First-principles data

## Mn<sub>4</sub>Ru<sub>2</sub>TlTe<sub>2</sub> (space group P4/mmm)
r2SCAN results
V/N: 20 A^3/atom

## full-Heusler Fe<sub>2</sub>TiSi
r2SCAN results
V/N: 11 A^3/atom

## Cr<sub>2</sub>O (space group C222)
r2SCAN results
V/N: 12 A^3/atom

## MnBiAsO (space group P4/nmm)
r²SCAN+rVV10 results
V/N: 18 A^3/atom

## CrMoO<sub>3</sub> (space group R-3)
r²SCAN+U results
V/N: 11 A^3/atom

## K<sub>2</sub>MnCl<sub>6</sub> (potassium hexachloromanganate(IV)) (space group Fm-3m)
r²SCAN+U results
V/N: 25 A^3/atom
experiment: volume 24.92 Å³/atom (diffraction)

## BeAl<sub>2</sub>O<sub>4</sub> (beryllium aluminate) (space group Fd-3m)
r2SCAN results
V/N: 8 A^3/atom
experiment: BeAl2O4 (Pnma): volume 8.16 Å³/atom (diffraction)

## Ca<sub>9</sub>Sb<sub>2</sub>As<sub>4</sub>O<sub>2</sub> (space group I4/m)
r2SCAN results
V/N: 25 A^3/atom

## RbCoO2 (space group I-42d)
r2SCAN results
V/N: 16 A^3/atom

## LuZnPO (space group R-3m)
r2SCAN results
V/N: 16 A^3/atom

## Ba<sub>2</sub>MgO<sub>2</sub>Cl<sub>2</sub> (space group I4/mmm)
r2SCAN results
V/N: 20 A^3/atom

## Cr<sub>3</sub>WO<sub>6</sub> (space group R-3)
r²SCAN+U results
V/N: 10 A^3/atom

## AlOF (space group I4/mmm)
r2SCAN results
V/N: 10 A^3/atom

## MnFe4Co5 (space group P4/m)
r2SCAN results
V/N: 12 A^3/atom

## LaMnSiF (space group R-3m)
r2SCAN results
V/N: 20 A^3/atom